DFT results

r2SCAN run on MgGaBO4 [Imma], (013) surface (remark: may be polar) finished: E_surf = 0.58 J m⁻²
the RPA on formation and cohesion (on r2SCAN's orbitals) run on platinum ditelluride (PtTe2) [P-3m1, #164] finished: formation energy in the random phase approximation = -0.41 eV/atom, RPA cohesive energy = 3.75 eV/atom [expt.: formation enthalpy = -81 kJ/mol, or -0.28 eV/atom (powder, 298.15 K, calorimetry)]
HSE06 run on Rb5NaAl3O3(BO3)3 [P1, #1] finished: calculated minimum direct energy gap = 4.90 eV
r2SCAN run on Mg3Cu2 [P4132], (221) surface finished: E_surf = 1.04 J m⁻²
r2SCAN+rVV10 run on Na3NbSe4(311) [Fdd2, #43] (remark: perhaps lowered by a distortion) finished: E_surf = 0.33 J m⁻²
r2SCAN run on RbZn2GaSe3S [C2/c, #15] finished: calculated energy gap = 2.05 eV
r2SCAN+rVV10 run on Fe3Pt(310) [Pm-3n, #223] finished: E_surf = 2.61 J m⁻²
r2SCAN run on Mg6Rh(110) [Cmcm, #63] finished: E_surf = 0.86 J m⁻²
r2SCAN run on Na3Sc8Zr3S16 [P63/mmc], (10-12) surface (remark: perhaps lowered by a distortion) finished: E_surf = 0.74 J m⁻²
HSE06 run on Ga2SeO6 [P42/mnm] finished: calculated minimum direct energy gap = 2.35 eV, calculated band gap with SOC = 2.35 eV
r2SCAN+rVV10 run on cesium metaborate (CsBO2) [R-3c, #167] finished: volume per atom = 18.2 Å3/atom [expt.: volume = 18.71 Å³/atom (diffraction)]
r2SCAN+rVV10 run on AcCuSb2(101) [I4/mmm, #139] finished: E_surf = 0.91 J m⁻²
r2SCAN+rVV10 run on Ta2S [P4/ncc, #130] finished: barrier height for layer gliding = 0.99 meV Å⁻², energy barrier for interlayer sliding at the more resistant gap if two exist = 0.99 meV Å⁻²
r2SCAN run on Mo5O2S8 [Cmcm, #63] finished: formation energy from the elements = -1.17 eV/atom
LDA run on Sr10Mg21Ge15 [I4/m, #87] finished: formation energy from the elements = -0.48 eV/atom
r2SCAN run on ordered Hg0.5Cd0.25Zn0.25S [P2, #3] finished: net spin moment = 0.00 μ_B/atom
HSE06 run on Ti4Ta2O13 [C2/m, #12] finished: calculated minimum direct energy gap = 4.17 eV
r2SCAN+rVV10 run on Rb2PrTe2I [P-3m1, #164] finished: volume per atom = 41.9 Å3/atom
r2SCAN run on Ca4SnSe2S3 [R-3m, #166] finished: bulk modulus B_0 = 57 GPa
the study of a defect in HSE06 (with r2SCAN's lattice and size correction) run on ScInHfO5 [Pnma, #62], As substituting for Hf finished: ionisation energy of the As donor (E_CBM − E_D) from HSE06 = 0.26 eV, defect acceptor ionization energy E_A − E_V calculated with HSE06 = 3.75 eV, ionisation energy of the defect's deepest level with respect to the nearer band edge (HSE06) = 0.26 eV
r2SCAN run on Pt5Zn2Ge [Pbam, #55] finished: formation energy with respect to competing phases = -15 meV per atom, Fermi-level density of states = 0.16 per eV per atom
r2SCAN run on GdYAl2O6 [Pmn21], interstitial H finished: binding energy of a single interstitial H atom = -3.39 eV, effective volume of one added hydrogen atom = 3.5 Å³, H-induced change in net cell magnetic moment (one atom added) = -1 μB
r2SCAN+rVV10 run on Cs2K2MgIn2As4 [Pban, #50] finished: volume per atom = 31.5 Å3/atom
r2SCAN+rVV10 run on Sr3Cd2As2Se2 [Pnnm, #58] finished: crystal density = 5.22 g/cm^3, formation energy with respect to competing phases = 134 meV per atom, E_coh = 3.59 eV/atom